When ZrMoN2 in P-6m2 is calculated with PBE, the average volume per atom is 11.2 Å3/atom. When magnesium sulfide (MgS) in No. 129 (at 2 GPa) is calculated with PBEsol, the average volume per atom is 18.5 Å3/atom. As measured, MgS (Fm-3m) at ambient pressure has a volume of 17.61 Å³/atom (diffraction).